GeSi₂N₄ (100) surface (space group P2₁/m), d_slab = 13.5 Å by RPBE+D3 => ionization energy 6.69 eV
LaFe2P2 (space group I4/mmm), (101) surface, 3.6 Å film by GGA-PBEsol (remark: doubtful) => density of states within about 0.2 eV of the Fermi energy 1.756 states/eV per atom
silicon carbide (101̄0) surface (space group P6₃/mmc), d_slab = 12.4 Å by r²SCAN+rVV10 (remark: doubtful: it includes the strain energy of another functional's geometry) => E_surf 3.65 J/m^2; vs lab value: SiC (phase not stated): mean surface energy = 2.8 J/m² (ceramic)
In₂Ga₄AsP₅ (space group Cm) by GGA-PBEsol => average electron effective mass 0.09 m₀
Sb₆SSe₄Te₄ (space group Cm) by HSE06@PBE => calculated electronic band gap 0.43 eV
K₄NaCl₅ (space group I4/m) by PBE+D3 (remark: doubtful: it includes the strain energy of another functional's geometry) => heat of formation -2.05 eV atom⁻¹
ScAlGaN₃ (010) surface (space group C2/c), d_slab = 4.6 Å by GGA-PBE => CBM depth below vacuum 3.19 eV
CeRuPO (space group P4/nmm), (100) surface, 4.0 Å film by GGA-PBEsol (remark: doubtful) => density of states within about 0.2 eV of the Fermi energy 1.327 states/eV per atom
Sc₂AlN₃ (101̄0) surface (space group P3̄m1), d_slab = 10.8 Å by PET-MAD-S 1.6 (machine-learned potential) => E_surf 3.48 J/m^2
InGaSe2 (space group P4/mmm), (110) surface, 8.6 Å film by PET-MAD-S 1.6 (machine-learned potential) => E_surf 0.32 J/m^2
La₃Te₂S (space group I4/mmm) by PET-OMAD-S (machine-learned potential) (remark: doubtful: the cell and its end members may not have kept one structure) => ΔE_mix vs. Fm3̄m LaTe and Fm3̄m LaS 40.02 meV atom⁻¹
SnSb₂Te₄ (space group R3̄m), sheet, 2-layer slab by DFT-LDA => cleavage energy Ecl 0.41 J/m^2
SC16 gallium arsenide (001) surface, d_slab = 3.5 Å by r²SCAN => calculated electronic band gap 1.94 eV; vs lab value: GaAs (phase not stated): band gap = 1.42 eV (approximate, undoped)
α-diplatinum silicide by GGA-PBE => mean atomic volume 15.8 A^3/atom; vs lab value: volume = 15.49 Å³/atom (diffraction)
Pb₄SnS₄Se (100) surface (space group I4mm), d_slab = 4.3 Å by HSEsol => calculated min. direct gap 2.321 eV
Ta₂WCN₂ (010) surface (space group Amm2), d_slab = 8.8 Å by GGA-PBEsol => workfunction 4.28 eV